* KMg4As3 [R-3m, no. 166]: r2SCAN formation energy -0.80 eV per atom
* Fe3IrSi4 [R3, no. 146]: HSE06 near-Fermi-level density of states (DOS, window half-width ≈ 0.2 eV) 0.171 states/eV per atom, spin polarization near EF 33.57 %, maximum local spin moment 2.068 Bohr magnetons
* AgCu [P21/m, no. 11], uniaxial strain ε = -0.75% along [001]: r2SCAN d_max from Cu to its first coordination shell 2.994 Å, average strain perpendicular to the loading direction 0.286 %
* Ti2As [Pnma, no. 62]: r²SCAN+rVV10 near-Fermi-level density of states (DOS, window half-width ≈ 0.4 eV) 0.771 states/eV per atom
* AgCuPS4 [I-4]: PBEsol lattice constant a 5.827 Å, lattice constant c 8.631 Å, D_calc 3.747 g/cm^3, mean distance to the closest neighbouring atom 2.147 Å
* FeNiAl2 [P4/mmm, no. 123]: EAM (force field) (remark: without LO-TO splitting) highest Γ-point phonon frequency 277 1/cm
* SrMg2AlGe [I4mm, no. 107]: PET-MAD-S 1.6 (machine-learned potential) elastic tensor component C44 38.40 GPa, VRH Poisson's ratio 0.206, aggregate compressional wave velocity VP 5.114 km/s, transverse sound velocity vt of the polycrystalline aggregate 3.113 km/s, θD^el 353.2 K
* C10F8 [P21/c, no. 14]: r²SCAN+D3(BJ) lowest Γ-point phonon frequency excluding acoustic modes (imaginary reported as negative) 23.39 1/cm
* Cu3Pt3NiSn [Amm2, no. 38]: SevenNet-l3i5 (machine-learned potential) shear modulus (VRH average) 44.62 GPa, E_VRH 123.1 GPa, VRH Poisson's ratio 0.379, aggregate compressional wave velocity VP 4.092 km/s, transverse sound velocity vt of the polycrystalline aggregate 1.806 km/s, θD^el 249.1 K
* Ta4Ru5Ag [C2/m, no. 12]: HSE06 (remark: doubtful: it includes the strain energy of another functional's geometry) formation energy -0.34 eV per atom
* Fe2Co4Si3Ge [Pmm2, no. 25], uniaxial strain ε = -1% along [001]: PET-OMat-S (machine-learned potential) energy relative to the unstrained structure 0.918 meV per atom, uniaxial normal stress (compression negative) -2.488 GPa
* FeGe4S2Te3 [Cm, no. 8]: SevenNet-l3i5 (machine-learned potential) lowest Γ-point phonon frequency excluding acoustic modes (imaginary reported as negative) 25.35 1/cm
* chalcopyrite cadmium germanium diarsenide, at a pressure of 1 GPa: PBEsol+D3 calculated energy band gap 0.00 eV; vs measured: CdGeAs2 (I-42d) at ambient pressure: band gap 0.53 eV
* Sr2ZnAsSb [Cmc21]: HSE06 calculated minimum direct band gap 1.423 eV
* Co2Sn [P63/mmc, no. 194]: LDA magnetic moment 0.43 μB/atom; vs measured: saturation moment per atom 0.2667 μB (polycrystal, 10 K, magnetometry)
* Pt3O8 [R-3], +1% biaxial strain in the (0001) plane: r2SCAN atomic volume 10.8 Å³/atom